DFT results

Within r2SCAN, Pb3Sn2S5 (space group R-3m, #166) (remark: without LO-TO splitting) is found to have a highest zone-center phonon of 238 cm⁻¹.
As measured, GaS (3R rhombohedral R-3m) has a highest zone-centre phonon of 362 cm⁻¹ (film, Raman). Within r2SCAN+D3(BJ), GaS (space group R-3m, #166) (ε_[0001] = -1%, uniaxial) (remark: without LO-TO splitting) is found to have a highest zone-center phonon of 369 cm⁻¹.
Within PBEsol, MgCaTe2 (space group P4/mmm, #123) (remark: without LO-TO splitting) is found to have a highest zone-center phonon of 200 cm⁻¹.
Experimentally, MnO (rhombohedrally distorted rock salt, type-II antiferromagnetic, Fm-3m) has a highest zone-centre phonon of 293.6 cm⁻¹ (single crystal, 4.3 K, inelastic neutron scattering). Within SevenNet-0 (machine-learned potential), wurtzite MnO (remark: not the ground state; without LO-TO splitting) is found to have a highest zone-center phonon of 414 cm⁻¹.
Zr4RuCu (space group Cmmm, #65) was studied in HISS (remark: without LO-TO splitting), where its highest zone-center phonon equals 246 cm⁻¹.
Within PBEsol, Sn2PbSi (space group P-6m2) (on the lattice of Sn2GeSi) (remark: without LO-TO splitting) is found to have a highest zone-center phonon of 465 cm⁻¹.
Ti2VMo2 (space group R-3m, #166) was studied in PBEsol (remark: without LO-TO splitting), where its highest zone-center phonon equals 267 cm⁻¹.
ordered Zn0.75Hg0.25S0.75Te0.25 (space group Pmm2, #25) was studied in Stillinger-Weber (force field) (remark: without LO-TO splitting), where its highest zone-center phonon equals 448 cm⁻¹.
Within r2SCAN, RbPbTlBr6 (space group P312, #149) (remark: without LO-TO splitting) is found to have a highest zone-center phonon of 145 cm⁻¹.
Within PBEsol, MnNi2CuN (space group P4/mmm, #123) (remark: not the ground state; without LO-TO splitting) is found to have a highest zone-center phonon of 613 cm⁻¹.
ordered In0.125Ga0.875Sb (space group R3m, #160) was studied in PET-OMat-S+D3(BJ) (machine-learned potential) (remark: without LO-TO splitting), where its highest zone-center phonon equals 223 cm⁻¹.
CuAuZnPbSe4 (space group I-4, #82) (in the CuAuZnGeSe4 lattice) was studied in PBEsol (remark: without LO-TO splitting), where its highest zone-center phonon equals 253 cm⁻¹.
AuCuCl6 (space group R-3, #148) was studied in PBEsol (remark: without LO-TO splitting), where its highest zone-center phonon equals 302 cm⁻¹.
Within SevenNet-0 (machine-learned potential), HfZrCO (space group R3m, #160) (remark: without LO-TO splitting) is found to have a highest zone-center phonon of 499 cm⁻¹.
Within PBEsol, ordered Mg0.5Cd0.25Hg0.25Se (space group Pm, #6) (biaxial ε∥ = +1.5%, (100) plane) (remark: without LO-TO splitting) is found to have a highest zone-center phonon of 286 cm⁻¹.
AgInTe2O8 (space group C2/m, #12) was studied in r2SCAN (remark: without LO-TO splitting), where its highest zone-center phonon equals 842 cm⁻¹.
Within r2SCAN, BaSrB2S5 (space group P1, #1) (remark: without LO-TO splitting) is found to have a highest zone-center phonon of 924 cm⁻¹.
MgGa2SiSb4 (space group I-42m) was studied in r2SCAN (remark: without LO-TO splitting), where its highest zone-center phonon equals 332 cm⁻¹.
Within r2SCAN+D3(BJ), HfMoS3Te (space group P3m1, #156) (under 3 GPa) (remark: without LO-TO splitting) is found to have a highest zone-center phonon of 447 cm⁻¹.
Within SevenNet-0 (machine-learned potential), WCo2 (space group Fd-3m, #227) (in the TaCo2 lattice) (remark: without LO-TO splitting) is found to have a highest zone-center phonon of 388 cm⁻¹.
AlW3 (space group P4/mmm, #123) was studied in HISS (remark: without LO-TO splitting), where its highest zone-center phonon equals 364 cm⁻¹.
Within HSE06, Ba2RuAlO6 (space group Fm-3m, #225) (remark: not the ground state; without LO-TO splitting) is found to have a highest zone-center phonon of 751 cm⁻¹.
TlVBr6 (space group C2/m, #12) was studied in HSE06 (remark: doubtful: it relaxed to a cell whose proportions differ from the given one's by over 8%; without LO-TO splitting), where its highest zone-center phonon equals 239 cm⁻¹.
ordered GaSbTe2.5Se0.5 (space group Cm, #8) (in the Ga2Al2Te5Se lattice) was studied in r2SCAN+D3(BJ) (remark: without LO-TO splitting), where its highest zone-center phonon equals 265 cm⁻¹.
Within PBEsol, BaNi3Li2 (space group P6/mmm, #191) (remark: without LO-TO splitting) is found to have a highest zone-center phonon of 437 cm⁻¹.
Within r2SCAN, SrNi2Si2N (space group I4/mmm, #139) (remark: without LO-TO splitting) is found to have a highest zone-center phonon of 941 cm⁻¹.
GeS2 (space group Pna2_1, #33) was studied in PBEsol (remark: without LO-TO splitting), where its highest zone-center phonon equals 408 cm⁻¹.
YbCo2 (space group Fd-3m) (+2% biaxial strain in the (001) plane) was studied in SevenNet-0 (machine-learned potential) (remark: without LO-TO splitting), where its highest zone-center phonon equals 206 cm⁻¹.
Within HSE06+D3(BJ), TaSe2 (space group R-3m) (-0.75% uniaxial strain along [11-20]) (remark: without LO-TO splitting) is found to have a highest zone-center phonon of 291 cm⁻¹.
LuTaO4 (space group P2/c, #13) (ε_[010] = +0.8%, uniaxial) was studied in PET-MAD-S 1.6 (machine-learned potential) (remark: without LO-TO splitting), where its highest zone-center phonon equals 791 cm⁻¹.
TiPdPtGa (space group F-43m, #216) was studied in r2SCAN (remark: without LO-TO splitting), where its highest zone-center phonon equals 205 cm⁻¹.
Within PET-MAD-S 1.6 (machine-learned potential), Na3TaSe2Po2 (space group Fmm2, #42) (remark: without LO-TO splitting) is found to have a highest zone-center phonon of 288 cm⁻¹.